DFT results

As measured, K3Sb (P63/mmc) has a band gap of 1.1 eV (hexagonal, Na3As type, n-type). PBE0@PBE predicts that hexagonal K₃Sb has a calculated minimum direct band gap of 1.649 eV.
HSE06@PBE gives Ge₂ZrSnO₆ in R3m (external pressure of 3 GPa) a calculated minimum direct band gap of 4.180 eV.
In experiments on unstrained NaNO2 (Imm2), the optical gap is 3.22 eV (77 K, optical absorption onset). PBEsol predicts that NaNO₂ in Imm2 (-0.8% [001] uniaxial strain) has a calculated minimum direct band gap of 2.583 eV.
As measured, unstrained ZnV2O6 (C2/m) has a smallest direct gap of 2.6 eV (powder, diffuse reflectance). LDA gives brannerite-type ZnV₂O₆ (-1.2% [010] uniaxial strain) a calculated minimum direct band gap of 2.152 eV.
PBEsol gives a sheet of Sb2SeTe2 (+1.5% biaxial strain in its plane) a calculated minimum direct band gap of 0.816 eV.
SCAN gives anhydrite II (CaSO₄) (-1.5% (010) biaxial strain) a calculated minimum direct band gap of 7.388 eV.
Experiment gives Ga1.5Al0.5O3 (alloy, monoclinic beta, C2/m) a band gap of 5.15 eV (film, XPS energy loss onset). PBEsol predicts that ordered Ga₁.₅Al₀.₅O₃ in Cm has a calculated minimum direct band gap of 2.494 eV.
As measured, AlAs (F-43m) has a smallest direct gap of 3.03 eV (zinc blende, 300 K). PBEsol gives B3 AlAs a calculated minimum direct band gap of 1.895 eV.